Computed values

| Crystal | Symmetry | System | Functional | Result | expt. |
|---|---|---|---|---|---|
| TaGa2Al | #139 | - | PET-OMat-S (machine-learned potential) | formation energy -0.19 eV per atom | - |
| MgCd7SSe7 | #156 | - | r²SCAN | lowest q = 0 optical phonon frequency ν_opt (minus sign if imaginary) 17.68 cm-1 | - |
| Hf3RuCN3 | Pm-3m | - | PBEsol | formation energy -1.12 eV per atom | - |
| Ge5Se6 | #12 | - | HSE06 | DOS within ~0.4 eV of E_F 0.360 states/eV per atom | - |
| Sr2WO5 | #15 | ε_biax = +2.4% in the (001) plane, all other strains zero | HSE06 | theoretical band gap E_g 3.71 eV | unstrained Sr2WO5 (Pna21): band gap = 4.0 eV (powder, UV-vis diffuse reflectance) |
| ScPd5Sb | P4/mmm | - | AM05 | cell volume per atom 16.7 A^3/atom | - |
| LaY2NC2 | P-3m1 | -1% biaxial strain in the (0001) plane | HSE06 | lowest q = 0 optical phonon frequency ν_opt (minus sign if imaginary) 101.3 cm-1 | - |
| Cs3Nb2BiO9 | #164 | - | r²SCAN | cell volume per atom 14.6 A^3/atom | - |
| ZnSiAs2 | #160 | +2% equibiaxial strain in (11-20) | r²SCAN | unit-cell edge length c 19.66 Å; mass per unit volume 4.523 g/cm^3; nearest-neighbor distance averaged over all atoms 2.368 Å; shortest Si–neighbor distance in the first coordination shell 2.302 Å; largest Si–ligand distance in the first coordination shell 2.530 Å; strain component in the direction normal to (11-20) -1.437 % | unstrained ZnSiAs2 (chalcopyrite, I-42d): density = 4.7 g/cm³ |
| Y2CuNi | P4/mmm | - | r2SCAN+rVV10 | DOS within ~0.2 eV of E_F 0.679 states/eV per atom; Drude ħω_p (rms average over x, y and z) 5.664 eV; free-carrier plasma energy in the ab plane 5.729 eV; ω_p ∥ c 5.532 eV; ρ × λ (directional average) 8.897 10⁻¹⁶ Ω m²; in-plane ρ_0 × λ (⊥ c) 8.578 10⁻¹⁶ Ω m² | - |
| ordered Hf0.5Ti0.5Te2 | #10 | under 1.5 GPa pressure | r2SCAN+D3(BJ) | cell volume per atom 27.6 A^3/atom | - |
| TaNbNi | Ima2 | - | SevenNet-0 (machine-learned potential) | Hill shear modulus 35.40 GPa; Young's modulus (Voigt–Reuss–Hill average) 100.6 GPa; Poisson's ratio from the Hill-averaged bulk and shear moduli 0.420; v_L (polycrystal) 4.706 km/s; transverse sound velocity v_t of the polycrystalline aggregate 1.746 km/s; Debye characteristic temperature from elastic data 234.9 K | - |